In the lab, HfSiO4 (I41/amd) shows a formation enthalpy of -2050 kJ/mol, or -3.542 eV/atom (powder, 298 K, drop solution calorimetry).
Q: What does PBEsol give for hafnium silicate (P6_3mc) (remark: doubtful: two programs disagree under PBEsol)?
A: The E_f is -3.1 eV/atom.

Experimentally, NbGa3 (I4/mmm) has a volume of 15.69 Å³/atom (diffraction).
Q: What does r2SCAN give for TiAl3-type NbGa3?
A: The atomic volume is 16 Å3/atom.

Experimentally, Y2S3 (P21/m) has a volume of 23.57 Å³/atom (293 K, diffraction).
Q: What does HSE06 give for yttrium sulfide (P-3m1)?
A: The atomic volume is 23 Å3/atom.

Q: What does PET-OMAD-S (machine-learned potential) give for BaAl2C2 (P-3m1)?
A: The E_f is 0.0 eV/atom.

Q: What does DD-r2SCANH give for HgMg3Te4 (P-43m)?
A: The calculated electronic band gap is 2.3 eV.

Q: What does r2SCAN give for Zn4SSe2Te (R3m)?
A: The E_f is -0.8 eV/atom.

Task: estimate the r2SCAN+rVV10 result for AgSn (P2_1/m).
Answer: atomic volume 22 Å3/atom

As measured, NbRh (phase not stated) has a band gap of 0 eV (a metal, no gap).
Q: What does PBEsol give for NbRh (Cmmm)?
A: The calculated electronic band gap is 0.0 eV.

Task: estimate the HISS result for Zr3N2 (R-3m) (at 4.5 GPa) (remark: without LO-TO splitting).
Answer: maximum zone-center phonon frequency (no LO-TO splitting) 531 cm⁻¹

Q: What does r2SCAN give for IrSn (Cmcm)?
A: The crystallographic density D_x is 13.30 g/cm^3, the mean NN distance is 2.700 Å, the cell length a is 4.003 Å, the b is 6.889 Å, the c lattice constant is 5.632 Å and the average of the 6 shortest interatomic distances from the Sn site is 2.700 Å.

Task: estimate the r2SCAN+SOC result for TiVW2N2 (Imm2).
Answer: DOS within ~0.2 eV of E_F 0.454 states/eV per atom

Q: What does HSE06 give for Pb4Sn2SeSTe4 (C2) (remark: doubtful: the cell and its end members may not have kept one structure)?
A: The E_mix (ref. Pb2SnSeTe2 and Pb2SnSTe2, both Imm2) is 0.015 meV/atom.

Q: What does HISS+SOC give for hafnium disulfide (Pca2_1)?
A: The atomic volume is 20 Å3/atom.

Task: estimate the HSE06 result for Ta3WCo2 (Fmm2) ((001) plane strained biaxially by -0.75%) (remark: without LO-TO splitting).
Answer: maximum zone-center phonon frequency (no LO-TO splitting) 368 cm⁻¹

Q: What does EAM (force field) give for Zr2AgAl (P4/mmm)?
A: The single-crystal elastic constant C44 is 35.68 GPa, the Poisson's ratio ν_H in the Hill approximation is 0.401, the longitudinal acoustic velocity (polycrystalline average) is 4.422 km s⁻¹, the v_t (polycrystal) is 1.796 km s⁻¹ and the θ_D^el is 221.0 K.

Q: What does MACE-MPA-0 (machine-learned potential) give for BaMgO2 (P4/nmm)?
A: The lowest optical phonon frequency at Γ (imaginary shown as negative) is 75.71 cm⁻¹.

Q: What does HSE03 give for LaMnFePb2 (I-4m2) (remark: not the ground state)?
A: The net magnetization is 1.5 Bohr magnetons per atom.

Task: estimate the rigid-ion Morse (force field) result for SnSiO4 (Cmmm) ((001) plane strained biaxially by -1.5%).
Answer: strain energy 7.152 meV/atom and mean in-plane stress (negative in compression) -7.705 GPa

Task: estimate the SevenNet-0 (machine-learned potential) result for TiNb5C3 (P31m).
Answer: maximum phonon frequency at Γ (simulation cell) 594.2 cm⁻¹

Task: estimate the GAM result for Ca4BiTe2Br (I4/mmm).
Answer: G_VRH 17.86 GPa, isotropic Young's modulus in the Voigt–Reuss–Hill (VRH) scheme 44.12 GPa, single-crystal elastic constant C11 63.30 GPa, single-crystal elastic constant C12 14.43 GPa and single-crystal elastic constant C13 14.08 GPa

Q: What does LDA give for HfSnS2Se2 (Cm)?
A: The DOS within ~0.4 eV of E_F is 0.256 states/eV per atom.

Q: What does r2SCAN+SOC give for TaMoPt2Al4 (Pmmm)?
A: The atomic volume is 15 Å3/atom.

Q: What does WC give for CdHgSeS (Cc)?
A: The atomic volume is 27 Å3/atom.

Task: estimate the SG4 result for TaNb2Pt3 (P4/mmm).
Answer: E_f -0.7 eV/atom

Q: What does r2SCAN give for Ga8Sb3As5 (I-4m2)?
A: The maximum phonon frequency at Γ (simulation cell) is 250.2 cm⁻¹ and the E_mix (ref. GaAs and GaSb, both F-43m) is 36.57 meV/atom.

Task: estimate the BEEF-vdW result for Mg4ZnS2Te2Se (Cm).
Answer: atomic volume 27 Å3/atom

In experiments on unstrained SnS2 (P-3m1), the highest zone-centre phonon is 339 cm⁻¹ (single crystal, room-temperature far-infrared reflectivity).
Q: What does optB88-vdW give for 4H-tin disulfide (P6_3mc) (strained +2.25% in shear between [1-100] and [11-20]) (remark: without LO-TO splitting)?
A: The maximum zone-center phonon frequency (no LO-TO splitting) is 334 cm⁻¹.

Task: estimate the HSE06+BSE result for magnesium niobate (Amm2).
Answer: lowest direct exciton binding energy 2.086 eV, optical gap (lowest bright exciton) 3.128 eV and real part of the complex refractive index at 589 nm with excitonic effects 1.853

Task: estimate the PBEsol result for YSeF (P4/nmm) (remark: without LO-TO splitting).
Answer: maximum zone-center phonon frequency (no LO-TO splitting) 308 cm⁻¹

Q: What does SOGGA give for Hg3ZnSe2Te2 (Pmm2)?
A: The atomic volume is 30 Å3/atom.

Task: estimate the r2SCAN+D3(BJ) result for TaBiO5 (C2/c).
Answer: ε_s 9

Q: What does r2SCAN+D3(BJ)-ATM give for In3Ga2AlAs6 (Pmm2)?
A: The electron effective mass m* is 0.05 m0.